Computed values

monoclinic SrCaMg$_4$P$_2$As$_2$ [Cm]
functional: vdW-DF
V/N: 24.5 Å³/atom

orthorhombic Bi2Se3 [Pnma]
functional: rVV10
V/N: 29.6 Å³/atom
measured: volume = 28.11 Å³/atom (diffraction)

monoclinic Ag$_2$Al$_2$Se$_3$S [C2]
functional: HSE06
V/N: 23.9 Å³/atom

orthorhombic SnS$_2$ (tin(IV) sulfide) [Pnnm]
functional: MS1
V/N: 27.0 Å³/atom

2H-zinc(II) sulfide
functional: PBEsol+D3
V/N: 19.1 Å³/atom
measured: volume = 19.81 Å³/atom (diffraction)

cubic Ag$_3$SO$_4$F [P$\bar{4}$3m]
functional: r2SCAN
V/N: 13.8 Å³/atom

Zr₈CuRuRh₂ intermetallic [I4/mmm, No. 139]
functional: PET-OMAD-S (machine-learned potential)
V/N: 18.6 Å³/atom

orthorhombic RuWCN [Amm2]
functional: HSE06
V/N: 10.4 Å³/atom

ZrIn2Zn [I4/mmm]
functional: vdW-DF2
V/N: 23.1 Å³/atom

GaVO4 [P2/c]
functional: HSE06
V/N: 9.6 Å³/atom

CrB-type strontium monosilicide
functional: HISS
V/N: 27.4 Å³/atom
measured: volume = 27.64 Å³/atom (diffraction)

Mg3CdS4 [P-43m]
functional: r2SCAN
V/N: 23.3 Å³/atom